Simulation summary

Within PET-OMAD-S (machine-learned potential), CaO6SrZr2 [#123] (at 10 GPa) is found to have a volume of 13.1 Å³/atom. CO8Si2Sn [#44] was studied in DFT-PBEsol, where its electron band mass equals 0.35 mₑ. MgTe8Zn7 [#6] was studied in DFT-PBEsol, where its average distance from the Te site to its 4 nearest neighbors equals 2.651 angstrom. Within PET-MAD-S 1.6 (machine-learned potential), CGe3Si2Sn2 [#160] ((0001) biaxial strain, ε = -2%) is found to have an elastic strain energy of 8.534 meV/atom and an average of the two in-plane principal stresses (tension taken as positive) of -3.311 GPa. CrN5NbW3 [#156] was studied in MACE-MPA-0 (machine-learned potential), where its ΔHf equals -0.44 eV/atom. C5Si4Sn [#156] was studied in DFT-PBE, where its lowest Γ-point phonon frequency excluding acoustic modes (imaginary reported as negative) equals 101.2 cm⁻¹. β-quartz O2Si (+1% uniaxial strain parallel to [1-100]) was studied in MACE-MPA-0 (machine-learned potential), where its elastic strain energy equals 0.572 meV/atom and its stress along the uniaxial loading direction (positive for tension) equals 1.318 GPa. Ge2In2O5 [#164] (lattice parameters set to Sc2Ge2O5 values) was studied in HSEsol, where its computed direct band gap equals 1.339 eV. NZr [#187] was studied in optB88-vdW, where its computed bandgap energy equals 0.00 eV. Experiment gives NZr (Fm-3m) a band gap of 0 eV (a metal, no gap). Within DFT-PBE, BGaP2 [#115] is found to have a ΔHf of -0.21 eV/atom. Within DFT-PBEsol, O8SiSnZn4 [#82] ((110) biaxial strain, ε = -1%) is found to have a c of 6.675 angstrom, a crystallographic density Dx of 5.220 g/cm³, a mean NN distance of 1.832 angstrom, a minimum first-shell distance around Zn of 1.924 angstrom, a longest Zn–neighbour distance in the first coordination sphere of 1.995 angstrom and a strain component in the direction normal to (110) of 1.018 %. Within rev-vdW-DF2, TaMoS3Te [P3m1] is found to have a volume of 20.2 Å³/atom.